Crystal & Symmetry & System & experiment & Functional & Remark & Result \\
\hline
zinc-blende GaP & F-43m & - & volume 20.24 Å³/atom (diffraction) & PBE & - & mean atomic volume 21 A^3/atom \\
Cs2AgCuO2 & C2/m & - & - & MACE-MPA-0 (machine-learned potential) & - & mean atomic volume 29 A^3/atom \\
YNi2Si2 & I4/mmm & (100) surface, 7.9 Å film & - & LDA & - & electron work function 4.3 eV \\
PbSnSe2 & R-3m & (11-20) surface, 8.5 Å film & - & PBE & doubtful: it includes the strain energy of another functional's geometry & surface energy γ 0.2 J m⁻² \\
orthorhombic ZnMgHF₃ & Cmcm, No. 63 & (110) facet, 4.5 Å film & - & PET-MAD-S 1.6 (machine-learned potential) & - & surface energy γ 0.6 J m⁻² \\
monoclinic HgCdMgO₃ & Cm, No. 8 & - & - & PBEsol & - & formation energy -1.3 eV/atom \\
tetragonal Zn₄CdSe₅ & I-4m2, No. 119 & (100) facet, 4.0 Å film & - & PBEsol & - & average nearest-neighbor distance 2.386 angstrom; vertical distance between the film's topmost and bottommost nuclei 2.588 angstrom; shortest interatomic distance 2.360 angstrom \\
trigonal CdGeN₂ (cadmium germanium nitride) & P3m1, No. 156 & - & - & PET-OMAD-S (machine-learned potential) & - & shear modulus (VRH average) 50.05 GPa; VRH-averaged elastic modulus E 132.7 GPa; second-order elastic constant C11 174.0 GPa; second-order elastic constant C12 83.41 GPa; second-order elastic constant C13 87.93 GPa; second-order elastic constant C33 315.1 GPa \\
rhombohedral In₃Au₂Sb & R3m, No. 160 & - & - & PBE & doubtful & DOS within ~0.4 eV of E_F 0.312 states/eV per atom \\
orthorhombic Pt₃Ge₂ & Cmcm, No. 63 & - & - & PET-OMAD-S (machine-learned potential) & - & formation energy -0.5 eV/atom \\
beta-GaSe & P63/mmc & sheet, 4 layers & - & PBE+D3(BJ) & - & average nearest-neighbor distance 2.459 angstrom; z_max − z_min of the atomic positions 28.75 angstrom; mean interlayer d-spacing 7.978 angstrom \\
CuAu-I ordered GaInAs₂ & P-4m2, No. 115 & - & - & PBEsol & - & length of lattice vector a 4.145 angstrom; unit cell dimension c 5.910 angstrom; ρ_calc 5.467 g/cm^3; average nearest-neighbor distance 2.513 angstrom; average bond length from As to its 4 closest atoms 2.547 angstrom \\
cubic boron monoarsenide & F-43m, No. 216 & P_{As} center, 1 in 27 & - & optB88-vdW & doubtful: it includes the strain energy of another functional's geometry & substitution energy E_sub -0.8 eV \\
orthorhombic Ta₂HfSi₆ & C222, No. 21 & (001) facet, 19.9 Å film & - & LDA & - & electron work function 4.2 eV \\
InAlPSb & Pmm2 & Si substituting for P, 1 in 8 & - & PET-OMat-S (machine-learned potential) & - & substitution energy E_sub 1.2 eV \\
rhombohedral tungsten(IV) sulfide & - & - & WS2 (P63/mmc): formation enthalpy -62 kcal/mol (298 K) & optB88-vdW & doubtful: it includes the strain energy of another functional's geometry & formation energy -1.0 eV/atom \\